Calculated properties

r2SCAN+U predicts that Co3F8 (C2/m) has a D_calc of 4.15 g/cm3 and an energy relative to competing phases of 29 meV atom⁻¹.
r2SCAN+U gives CuCoF6 (P21/c) an average volume per atom of 11.5 Å3/atom.
HSE06 predicts that NaAgO (I4/mmm) has a calculated electronic band gap of 2.41 eV.
r2SCAN predicts that CeFe2Si2 (I4/mmm) has a largest local moment of 2.70 Bohr magnetons, a net magnetization of 0.84 T, an absolute DOS spin polarization at E_F of 49 % and a lowest energy among non-FM spin configurations, referenced to FM of 20 meV per magnetic atom.
r2SCAN predicts that Li3Sc3As4 (R-3m) has a magnetization M of 0.00 μB/atom.
PBE predicts that NaBaBi (F-43m) has a magnetization M of 0.00 μB/atom.
HSE06 predicts that CsFeO2 (Ima2) has a formation enthalpy of -1.74 eV per atom.
HSE06 predicts that Tl2LaLuO4 (P2/m) has a calculated electronic band gap of 2.00 eV.
GW (G0W0@r2SCAN) gives Sr2PI2 (C2/m) (start: r²SCAN) a calculated electronic band gap of 2.39 eV.
r2SCAN+rVV10 predicts that CsTiBr3 (P63/mmc) has a D_calc of 4.46 g/cm3, an energy relative to competing phases of -50 meV atom⁻¹ and an E_coh per atom of 3.74 eV per atom.
r2SCAN predicts that Mg2Au2Ga (P-3m1) has a formation enthalpy of -0.48 eV per atom.
r2SCAN predicts that W2BeB2 (P4/mbm) has a D_calc of 13.18 g/cm3, an energy relative to competing phases of 100 meV atom⁻¹, an E_coh per atom of 6.69 eV per atom and an electronic DOS g(E_F) of 0.58 per eV per atom.
In the lab, Ba2OTe (P4/nmm) shows a volume of 31.49 Å³/atom (200 K, diffraction). r2SCAN+rVV10 gives Ba2OTe (I4/mcm) an average volume per atom of 30.8 Å3/atom.
r2SCAN predicts that LaMnAsSe (P4/nmm) has a calculated electronic band gap of 0.00 eV.
r2SCAN gives LuTe (P-6m2) a magnetization M of 0.40 μB/atom.
PBE predicts that Ta5ReB4 (P4/m) has a formation enthalpy of -0.69 eV per atom.